| compound | space group | case | experiment | method | remark | result |
|---|---|---|---|---|---|---|
| monoclinic ordered YSc1.5In1.5N4 | C2/m | - | - | r²SCAN+rVV10 | - | calculated largest spacing between adjacent energy levels near the Fermi level 1.787 eV; calculated HOMO-LUMO energy gap ΔEHL 1.787 eV |
| F2 I2 O6 Sn1 | - | P substituting for O (site 1 of 3) in a sheet, 1 in 18 | - | DFT-HSE06 | - | calculated largest spacing between adjacent energy levels near the Fermi level 2.759 eV; calculated HOMO-LUMO energy gap ΔEHL 2.759 eV; total magnetic moment per cell 1 μ_B; highest spin magnetic moment among all atomic sites 0.575 μ_B |
| monoclinic CaGe2O5 | - | Cd substituting for Ca, 25% Cd | - | DFT-HSE06 | - | calculated largest spacing between adjacent energy levels near the Fermi level 4.319 eV; calculated HOMO-LUMO energy gap ΔEHL 4.319 eV |
| CaMoSiO5 | C2/c | neutral O vacancy (site 2 of 3), 32-atom cell | - | DFT-HSE06 | doubtful | calculated largest spacing between adjacent energy levels near the Fermi level 1.021 eV |
| BaAlBO3F2 | P63/m | neutral B vacancy, 48-atom cell | undoped BaAlBO3F2 (P-62c): optical gap = 7.52 eV (UV absorption edge) | DD-r²SCANH | doubtful | calculated largest spacing between adjacent energy levels near the Fermi level 5.568 eV |
| MgHg3Te4 | I-42m | Cd substituting for Hg (site 1 of 2), 1 in 12 | - | DFT-HSE06 | - | calculated largest spacing between adjacent energy levels near the Fermi level 0.826 eV; calculated HOMO-LUMO energy gap ΔEHL 0.826 eV |
| In2AlAs3 | P21 | Fe substituting for Al, 1 in 4 | - | evGW0@r²SCAN | - | calculated largest spacing between adjacent energy levels near the Fermi level 1.027 eV; calculated HOMO-LUMO energy gap ΔEHL 1.027 eV |
| monoclinic B1 F1 K1 O4 P1 | Cc | - | - | DFT-HSE06 | - | calculated largest spacing between adjacent energy levels near the Fermi level 8.057 eV; calculated HOMO-LUMO energy gap ΔEHL 8.057 eV |
| chalcopyrite CuAlS2 | I-42d | Mo substituting for Cu, 1 in 8 | undoped CuAlS2 (I-42d): band gap = 3.5 eV (optical absorption and thermoreflectance) | DFT-HSE06 | - | calculated largest spacing between adjacent energy levels near the Fermi level 1.630 eV; calculated HOMO-LUMO energy gap ΔEHL 1.630 eV; total magnetic moment per cell 5 μ_B; highest spin magnetic moment among all atomic sites 3.098 μ_B |
| tetragonal ordered BaZr0.5Ti0.5N2 | P4mm | C substituting for N (next to 1 Zr), 1 in 16 | - | DFT-HSE06 | doubtful | calculated largest spacing between adjacent energy levels near the Fermi level 0.672 eV; total magnetic moment per cell 1 μ_B |
| SrSc2O4 | Fd-3m | - | - | DFT (LDA) | - | calculated largest spacing between adjacent energy levels near the Fermi level 3.403 eV; calculated HOMO-LUMO energy gap ΔEHL 3.403 eV |
| HgZn2S3 | R3 | neutral Zn-on-Hg antisite (site 1 of 2), 24-atom cell | - | MS1 | - | calculated largest spacing between adjacent energy levels near the Fermi level 1.485 eV; calculated HOMO-LUMO energy gap ΔEHL 1.485 eV |
| TiGeSi2O8 | Pm | Al substituting for Ge, 1 in 4 | - | DFT-HSE06 | - | calculated largest spacing between adjacent energy levels near the Fermi level 2.874 eV; calculated HOMO-LUMO energy gap ΔEHL 0.000 eV |
| rhombohedral ordered In0.2Ga0.6Al0.2N | R3m | neutral In-on-Ga antisite defect (site 3 of 3), 40-atom cell | - | DD-r²SCANH | - | calculated largest spacing between adjacent energy levels near the Fermi level 2.446 eV; calculated HOMO-LUMO energy gap ΔEHL 2.446 eV |
| MgGeP2 | I-42d | In substituting for Mg, 1 in 10 | undoped MgGeP2 (sphalerite, F-43m): band gap = 2.0 eV | DFT-HSE06 | - | calculated largest spacing between adjacent energy levels near the Fermi level 2.087 eV; calculated HOMO-LUMO energy gap ΔEHL 0.000 eV |
| monoclinic Cd1 Pb4 Se2 Te3 | Cm | S substituting for Se (next to 3 Cd and 3 Pb), 1 in 6 | - | DFT-HSE06 | - | calculated largest spacing between adjacent energy levels near the Fermi level 0.954 eV; calculated HOMO-LUMO energy gap ΔEHL 0.954 eV |
| orthorhombic ordered Ga0.75Al0.25P0.5As0.5 | Cmm2 | O substituting for P, 1 in 8 | - | DFT-r2SCAN | - | calculated largest spacing between adjacent energy levels near the Fermi level 0.370 eV; calculated HOMO-LUMO energy gap ΔEHL 0.061 eV |
| tetragonal Al1 Hf1 Nb1 O6 | P42nm | neutral Nb vacancy defect, 36-atom cell | - | DFT-HSE06 | - | calculated largest spacing between adjacent energy levels near the Fermi level 1.908 eV; calculated HOMO-LUMO energy gap ΔEHL 1.908 eV; total magnetic moment per cell 5 μ_B; highest spin magnetic moment among all atomic sites 1.111 μ_B |
| triclinic As2 Cu3 O8 | P-1 | Bi substituting for As, 1 in 4 | - | B3LYP | not the ground state; doubtful | calculated largest spacing between adjacent energy levels near the Fermi level 2.569 eV |
| monoclinic Au1 I4 O12 Rb1 | C2 | Mo substituting for I (site 1 of 2), 1 in 8 | undoped Au1 I4 O12 Rb1 (C2): band gap = 2.5 eV | HISS | doubtful | calculated largest spacing between adjacent energy levels near the Fermi level 2.081 eV |
| monoclinic Br1 Cl2 Nb1 O1 | C2 | neutral Nb vacancy defect, 30-atom cell | - | r²SCAN+D3(BJ) | doubtful | calculated largest spacing between adjacent energy levels near the Fermi level 0.881 eV |
| tetragonal ordered CdSe0.8Te0.2 | I-4 | neutral Te interstitial, 30-atom cell | CdSe0.8Te0.2 (alloy, P63mc): band gap = 1.56 eV (film, optical absorption) | DFT-PBEsol | - | calculated largest spacing between adjacent energy levels near the Fermi level 0.320 eV; calculated HOMO-LUMO energy gap ΔEHL 0.320 eV |
| orthorhombic Cs2 Li1 O4 P1 | Cmc21 | neutral Li vacancy defect, 32-atom cell | - | MS-B86bl | - | calculated largest spacing between adjacent energy levels near the Fermi level 5.409 eV; calculated HOMO-LUMO energy gap ΔEHL 0.018 eV |
| La2W2O9 | P-1 | Sc substituting for W (5-fold site), 1 in 4 | - | DFT-r2SCAN | - | calculated largest spacing between adjacent energy levels near the Fermi level 2.643 eV; calculated HOMO-LUMO energy gap ΔEHL 0.776 eV |